- HfNbCSi (R3m): DFT (LDA) mean density of states in a window of roughly ±0.2 eV centred on E_F 0.698 states/eV per atom, Fermi velocity averaged over the Fermi surface 3.434 10⁵ m/s
- SrSnO3 (R-3), -2% uniaxial strain along [0001]: PBE+D3 volume 15 Å^3/atom [measured: unstrained SrSnO3 (Pnma): volume 13.13 Å³/atom (diffraction)]
- cubic KTaO3, -1% biaxial strain in the (001) plane: DFT-PBE (remark: doubtful) directional harmonic mean hole mass ⟨1/m_h*⟩⁻¹ 1.498 mₑ
- Al3Sn (C2/m): DFT-PBE total DOS at the Fermi energy 0.436 states/eV per atom, Fermi velocity averaged over the Fermi surface 11.20 10⁵ m/s
- ordered Ge0.5Sn0.5S0.5Se0.5 (R3m): DFT (LDA) volume 22 Å^3/atom
- ordered ZnSe0.5Te0.5 (P3m1): DFT-PBE (remark: without LO-TO splitting) highest optical phonon frequency at Γ 197 cm-1
- diamond (C): DFT (LDA) polycrystalline shear modulus in the Voigt-Reuss-Hill approximation 550.7 GPa, polycrystalline Young's modulus (Hill) 1183 GPa, second-order elastic constant C11 1109 GPa, second-order elastic constant C12 140.7 GPa, second-order elastic constant C44 600.1 GPa [measured: shear modulus 540 GPa (diamond, 298 K, polycrystalline average), Young's modulus 1000 GPa (diamond), C11 1076 GPa (diamond, single crystal, 298 K, adiabatic), C12 124.7 GPa (diamond, single crystal), C44 577 GPa (diamond, 293 K)]
- ordered NaTa0.5Nb0.5O3 (Fm-3m), at 12 GPa: rSCAN H − H(Pmm2) 2.34 meV per atom
- SnHgTeSe, ultrathin sheet, +0.75% uniaxial strain in its plane, at right angles to a shortest lattice vector: DFT (LDA) calculated band gap E_g 0.0 eV
- BaPbSn2O6 (P4/mmm): DFT-PBEsol second-order elastic constant C33 290.2 GPa, second-order elastic constant C44 84.97 GPa, Poisson's ratio (Hill) 0.259, polycrystalline longitudinal elastic wave velocity v_l 5.824 km/s, transverse elastic wave velocity in the polycrystal 3.322 km/s, Debye temperature Θ_D from the average sound velocity 458.8 K
- ordered Hf0.5Zr0.25Ti0.25O2 (Cmmm): DFT-r2SCAN directional harmonic mean hole mass ⟨1/m_h*⟩⁻¹ 2.057 mₑ
- FeCo3 (Pm-3m): SCAN volume 11 Å^3/atom
- TaAs (P63/mmc): DFT-PBE bulk modulus B_0 171 GPa
- B6N5P (P-62m), at 4.5 GPa: rev-vdW-DF2 volume 9 Å^3/atom
- InGa2AlP4 (Pm), +1% uniaxial strain along [001]: GFN1-xTB (tight binding) volume 23 Å^3/atom
- Ru3PtNiSi5 (P4mm): MACE-MPA-0 (machine-learned potential) volume 13 Å^3/atom